- SrGaAl (P-6m2), (11-20) surface, 10.9 Å film: PW91 workfunction 3.71 eV
- W3MoSi8 (Immm), (010) surface, 3.9 Å film: vdW-DF-cx workfunction 4.52 eV
- NbN, film, in (10-10) orientation,, about 10 Å thick, with Hf for the outermost Nb: hybrid DFT (HSE06) (remark: doubtful: this k-mesh is coarse for a metal) workfunction 3.78 eV
- HfTi2CN2 (I4/mmm, tetragonal), (110) facet, 8.8 Å film: DFT (PBE) workfunction 3.02 eV
- CuZrSiAs (P4/nmm, tetragonal), (100) facet, 5.5 Å film: DFT (r2SCAN) workfunction 4.67 eV
- Cu, (110) facet, 8.9 Å film: DFT (PBEsol) workfunction 4.46 eV [experiment: work function = 4.48 eV (single crystal, (110) face, photoelectric yield)]
- Si2CGe (R3m, rhombohedral), (11-20) facet, 5.0 Å film: revPBE workfunction 4.65 eV
- WTa3O8 (Cmmm), (010) surface, 10.6 Å film: DFT (PBE) workfunction 4.34 eV
- GeBiSbTe4 (Cm, monoclinic), two-dimensional structure, 2 layers: PBE+rVV10L (remark: doubtful) workfunction 5.24 eV
- ZrCo2Si2 (I4/mmm, tetragonal), (100) facet, 5.6 Å film: DFT (PBEsol) workfunction 4.57 eV
- WGeSi (I4mm, tetragonal), (110) facet, 9.2 Å film: DFT (r2SCAN) workfunction 4.35 eV
- Ge5Si2C (P3m1, trigonal), (11-20) facet, 5.7 Å film: DFT (PBE) workfunction 4.52 eV
- BiZn (Pbca, orthorhombic), (001) facet, 12.7 Å film: DFT (PBE) (remark: doubtful) workfunction 4.02 eV
- hexagonal SnNi3, (0001) facet, 10.6 Å film: DFT (PBE) workfunction 4.70 eV
- VTiO4 (Cmmm, orthorhombic), (010) facet, 9.8 Å film: BLYP workfunction 4.94 eV
- InPd2Sb (Pmn21, orthorhombic), (100) facet, 3.9 Å film: DFT (PBE) workfunction 4.11 eV